Computed values

Calculations on the (11-20) surface of MgZn2P2 (space group P-3m1) (9.8 Å film) with WC yield a valence band maximum below the vacuum level of 4.62 eV.

With r2SCAN meta-GGA, we obtain for Y4Au3Zn (space group P4/mmm) a density of states within about 0.4 eV of the Fermi energy of 0.599 states/eV per atom.

With HSE06+D3, we obtain for a sheet of SrBi2O4 (space group R-3m) (2 monolayers) an electron effective mass of 1.20 m_e.

Calculations on a neutral Ge vacancy (site 7 of 8) in Ge2SSe (space group Cm) (48-atom cell) with HSE06 hybrid DFT yield a calculated largest energy gap near the Fermi level of 0.346 eV and a calculated energy gap between occupied and unoccupied states of 0.000 eV. Measurements on undoped Ge2SSe (alloy, Pnma) find a band gap of 1.38 eV (polarised absorption and photoreflectance).

Calculations on Pt3Sn2 (space group Cmcm) with r2SCAN+SOC yield a density of states within about 0.4 eV of the Fermi energy of 0.384 states/eV per atom.

Calculations on a (110) film of TiRu2Si (t ≈ 15 Å, outermost Si atoms replaced with Ge) with DFT (PBEsol) yield an E_vac − EF of 4.39 eV.

Calculations on S substituting for C (site 1 of 4) in Hf5ZrC4N2 (space group P3m1) (1 in 16) with TM (remark: doubtful: it includes the strain energy of another functional's geometry) yield an energy of substitution of 0.99 eV.

Calculations on ordered Na0.625Li0.375 (space group Im-3m) with DFT (PBEsol) yield a ρ of 0.931 g/cm3, an avg. NN distance rNN of 3.401 Å, a cell parameter a of 7.853 Å, an average nearest-neighbor distance around Na (CN = 8) of 3.401 Å and an average nearest-neighbor distance around Li (CN = 8) of 3.401 Å.

With OFR2, we obtain for Na on the In site (NaIn) in NaCl-type indium monoselenide (1 of 16 replaced) a density of states within about 0.4 eV of the Fermi energy of 0.414 states/eV per atom.

Calculations on the LiGaPb2O6(10-10) surface (space group P-31m) (14.0 Å slab) with MACE-MPA-0 (machine-learned potential) yield a surface energy σ of 0.98 J m⁻².

Calculations on Rh2Co5Ni (space group R3m) with r2SCAN meta-GGA yield a density of states within about 0.2 eV of the Fermi energy of 0.967 states/eV per atom, an electron spin polarization in an energy window around EF of -68.61 % and a maximum local spin moment of 2.056 μ_B.

With r2SCAN meta-GGA, we obtain for BaEu2NiO5 (space group Immm) a V/N of 14.1 Å3/atom. Experimentally, it has a volume of 14.24 Å³/atom (diffraction).